compound & space group & system & experiment & method & remark & calculated E_gap [eV] \\
\hline
In2PI & R3m & in the In2PBr lattice & - & PBE+D3(BJ) & - & 0.68 \\
In3GaPAs3 & Pmm2 & -2% equibiaxial strain in (001) & - & PBEsol+D3 & doubtful: so small a gap may close between the k-points & 0.09 \\
Hg2Zn5S6Te & R3m & -2% equibiaxial strain in (0001) & - & PBEsol+U & - & 0.00 \\
Zr2TiGeO8 & Cm & - & - & PBE0 & - & 5.49 \\
NaCsGeCl6 & F-43m & +1.6% (110) biaxial strain, out-of-plane dimension fixed & - & PBEsol & - & 1.47 \\
Sn3Ge5 & Pm & +0.5% equibiaxial strain in (001) & - & PBE & - & 0.00 \\
HgCdSe2 & P3m1 & - & - & HSEsol & - & 0.49 \\
InGaAlAs3 & Cm & uniaxially strained by +0.5% along [001] & - & HSE06@PBE & - & 1.26 \\
InGaN2 & P3m1 & in the InAlN2 lattice & In0.5Ga0.5N (alloy, wurtzite, P63mc): band gap = 1.75 eV (film, 295 K, optical absorption) & HSEsol & - & 1.54 \\
niobium (Nb) & Im-3m & -1% equibiaxial strain in (001) & unstrained Nb (Im-3m): band gap = 0 eV (a metal, no gap) & PBE & - & 0.00 \\
NaInI2O6 & Pc & - & - & PBEsol & - & 0.83 \\
In2Ga2SeTe3 & Fmm2 & -3% equibiaxial strain in (100) & - & HSE06 & - & 0.31 \\
NaBaBi & P-62m & +0.75% biaxial strain in the (0001) plane & - & HSE06@PBE & - & 0.89 \\
YTlS2 & P6_3/mmc & - & - & LDA (VWN) & - & 1.32 \\
KInBrI & R3m & 1.5 GPa & - & HSE06 & - & 3.19 \\
InAl3As4 & Amm2 & - & - & PBEsol & - & 1.12 \\
Ga3AlB2N6 & Cm & 4 GPa & - & PBEsol & - & 2.92 \\
GeSi5C5Sn & R3 & +2% (0001) biaxial strain, out-of-plane dimension fixed & - & RPBE & - & 1.46 \\
LiV2O5 & Pnma & - & - & r2SCAN & - & 0.73 \\
InAlAsSb & P3m1 & 4 GPa & - & PBEsol & - & 0.00 \\
K4LiInF8 & C2/m & - & - & HSE06@PBE & - & 6.25 \\
MgZrO3 & Cm & -2.4% biaxial strain in the (001) plane & - & HSE06@PBE & - & 4.78 \\
Ta2WMoS8 & Pmm2 & - & - & PBE & - & 0.00 \\
GaBNP & Pmm2 & on the lattice of AlBNP & - & vdW-DF-C09 & doubtful: the gap is so narrow that the bands may be crossed or inverted & 0.14 \\